Simulation summary

When CaMgSe2 (space group R-3m) is calculated with LDA (remark: doubtful: it includes the strain energy of another functional's geometry), the formation energy is -1.67 eV per atom.
When LuCuSSe (space group P3m1) is calculated with PET-OMat-S+D3(BJ) (machine-learned potential), the formation energy is -1.32 eV per atom.
We ran LDA on NbPd2Pt (space group P4/mmm) and found that its formation energy is -0.43 eV per atom.
We ran GGA-PBEsol on NbNi2Zn3 (space group P4/mmm) and found that its formation energy is -0.19 eV per atom.
We ran r²SCAN on MgSiPSb (space group Cc) and found that its formation energy is -0.29 eV per atom.
We ran HSE on CsAgHfF6 (space group P312) and found that its formation energy is -3.15 eV per atom.
We ran PET-OMat-S (machine-learned potential) on PdSi2 (space group Fm-3m) and found that its formation energy is -0.21 eV per atom.
We ran r2SCAN+D3(BJ)-ATM on Ti4AlGeN2 (space group P-6m2) and found that its formation energy is -1.33 eV per atom.
We ran MACE-MPA-0 (machine-learned potential) on BaZrO3 (space group P63/mmc) and found that its formation energy is -3.33 eV per atom. In the lab, BaZrO3 (cubic perovskite, Pm-3m) shows a formation enthalpy of -1779 kJ/mol (powder, 298.15 K, bomb calorimetry).
When HfCrC (space group P3m1) is calculated with GGA-PBEsol, the formation energy is -0.29 eV per atom.
We ran RPA@r2SCAN on Ta7NbPt4 (space group I4mm) and found that its formation energy is -0.43 eV per atom.
We ran rVV10 on Hg2Te2Se3S (space group Cm) and found that its formation energy is -0.08 eV per atom.
When CsSnTe2S (space group P1) is calculated with GGA-PBEsol, the formation energy is -0.56 eV per atom.
We ran BEEF-vdW on Sr2ZnCuO4 (space group Amm2) and found that its formation energy is -1.90 eV per atom.
We ran HSE on Sr2Fe3O5 (space group Cmmm) and found that its formation energy is -2.04 eV per atom.
When lanthanum monogermanide (space group Pnma) is calculated with LDA (remark: doubtful: it includes the strain energy of another functional's geometry), the formation energy is -0.84 eV per atom.
We ran r²SCAN on TaPdGe2 (space group P4/nmm) and found that its formation energy is -0.23 eV per atom.
When PdAu2In (space group P4/mmm) is calculated with GGA-PBEsol, the formation energy is -0.30 eV per atom.
When Sc3P2Se (space group Immm) is calculated with HSE, the formation energy is -1.81 eV per atom.
When Pt5Au (space group P4/mmm) is calculated with MS1, the formation energy is 0.03 eV per atom.
When diplatinum silicide (space group Fm-3m) is calculated with HSE, the formation energy is -0.85 eV per atom. When Pt2Si (I4/mmm) is measured, the formation enthalpy is -213.4 kJ/mol.
When MnCo2Ni2 (space group C2/m) is calculated with GGA-PBEsol, the formation energy is 0.05 eV per atom.
We ran BEEF-vdW on Li2IrIn (space group F-43m) and found that its formation energy is -0.27 eV per atom.
When Sr2Mo4SiGe3C2 (space group I4mm) is calculated with MACE-MPA-0 (machine-learned potential), the formation energy is -0.26 eV per atom.
When IrGe (space group P63/mmc) is calculated with MS1, the formation energy is -0.28 eV per atom. Experiment gives IrGe (Pnma) a formation enthalpy of -66.21 kJ/mol (direct synthesis calorimetry).
We ran GGA-PBEsol on Sr4CaCdO6 (space group C2/m) and found that its formation energy is -2.54 eV per atom.
We ran RPA@r2SCAN on MgScIrNi (space group F-43m) and found that its formation energy is -0.58 eV per atom.
We ran RPA@r2SCAN on InSn (space group P63/mmc) and found that its formation energy is 0.14 eV per atom.
We ran GGA-PBEsol on Ag2HgSnS2Te2 (space group Fmm2) and found that its formation energy is -0.15 eV per atom.
When Ti3CN2 (space group P-3m1) is calculated with rSCAN (remark: doubtful: it includes the strain energy of another functional's geometry), the formation energy is -1.71 eV per atom.
We ran LDA on SnO2 (space group I4/m) (remark: doubtful: it includes the strain energy of another functional's geometry) and found that its formation energy is -1.95 eV per atom. As measured, SnO2 (P42/mnm) has a formation enthalpy of -579 kJ/mol (298 K).
When NiInCu2 (space group I-4m2) is calculated with r²SCAN, the formation energy is -0.02 eV per atom.